DFT results

PBEsol gives Ag1 O1 [No. 131] a calculated band gap of 0.00 eV. In experiments on Ag1 O1 (P21/c), the band gap is 1.0 eV (lower end of a quoted experimental range).
HISS gives the (10-10) face of Al3 Rh1 Sc3 Sn2 [No. 189] (slab thickness = 12.0 Å) a calculated band gap of 0.00 eV.
LAK predicts that a Li(Ti) center in L12 TiPd3 (site fraction 1/8) (remark: doubtful: the average over energy may be far from the value at the Fermi level itself, and can even change the other way) has a N(E) within ~0.4 eV of EF of 0.330 states/eV per atom.
LDA gives the (010) face of Ir1 Ti4 Zr1 [No. 12] (slab thickness = 9.0 Å) (remark: doubtful: it includes the strain energy of another functional's geometry) a surface energy of 2.01 J/m^2.
rev-vdW-DF2 predicts that a V(S)[0] center (6-fold site) in S1 Sb2 Te2 [No. 8] (relative to the pure elements, supercell of 30 atoms) (remark: doubtful) has a formation energy E_f of 1.96 eV.
r²SCAN gives an Ir(Pt) center in Pt3 Yb1 [No. 221] (site fraction 1/24) (remark: 4f moments left out) a N(E) within ~0.4 eV of EF of 0.731 states/eV per atom, a net spin magnetic moment per cell of 0.002 μ_B and a maximum spin magnetic moment on a single atom of 0.000 μ_B.
HSE06 gives a Se(B)[0] center in B2 K2 Se7 [No. 2] (44 atoms per supercell) a calculated largest energy gap near the Fermi level of 0.997 eV, a calculated energy of the lowest unoccupied state relative to the highest occupied state of 0.890 eV, a net spin magnetic moment per cell of 1 μ_B and a maximum spin magnetic moment on a single atom of 0.342 μ_B.
rVV10 predicts that an ultrathin sheet of Ni1 Te1 [No. 160] (3-layer stack) has a calculated band gap of 0.00 eV.
r²SCAN gives a Ga(Sn) center in La4 Sb2 Sn1 [No. 122] (site fraction 1/4) a substitution energy E_sub of 0.82 eV.
PBEsol gives the (010) surface of Cd2HgS2Te [Imm2] (12.9 Å film) a VBM depth below vacuum of 5.11 eV.
LDA predicts that Al substituting for Si (site 1 of 2) in orthorhombic SiAs2 [Pbam] (1 in 16) (remark: doubtful: it includes the strain energy of another functional's geometry) has a substitution energy E_sub of -0.12 eV.
PET-MAD-S 1.6 (machine-learned potential) predicts that a Mo(i)[0] center in Mo1 Pd12 [No. 204] (palladium-rich, 26 atoms/cell) has a formation energy E_f of 2.76 eV.
r²SCAN gives the (110) surface of AuAg4Sn [Amm2] (7.7 Å film) (remark: doubtful: the cells may differ in a second way, such as a distortion that only some of them made, so their differences needn't come from the stated change) a N(E) within ~0.2 eV of EF of 0.320 states/eV per atom.
PET-OMat-S (machine-learned potential) predicts that Cl6 Li2 Mn1 Pb1 [No. 148] has a single-crystal elastic constant C44 of 10.88 GPa, a highest zone-center phonon frequency of the computed cell of 265.3 cm⁻¹, a polycrystalline Poisson's ratio ν (Hill average) of 0.325, a polycrystalline longitudinal sound velocity of 3.524 km/s, an aggregate shear-wave velocity VS of 1.796 km/s and a θD from the mean sound velocity of 206.1 K.
HSE06 predicts that Cu4MnTe4 [I-42m] (remark: doubtful: it includes the strain energy of another functional's geometry) has an E_f of -0.21 eV atom⁻¹.
HSE06 gives a S(O) center in Au1 K5 O2 Pt1 [No. 123] (25% S-doped) a calculated largest energy gap near the Fermi level of 1.134 eV and a calculated energy of the lowest unoccupied state relative to the highest occupied state of 1.020 eV.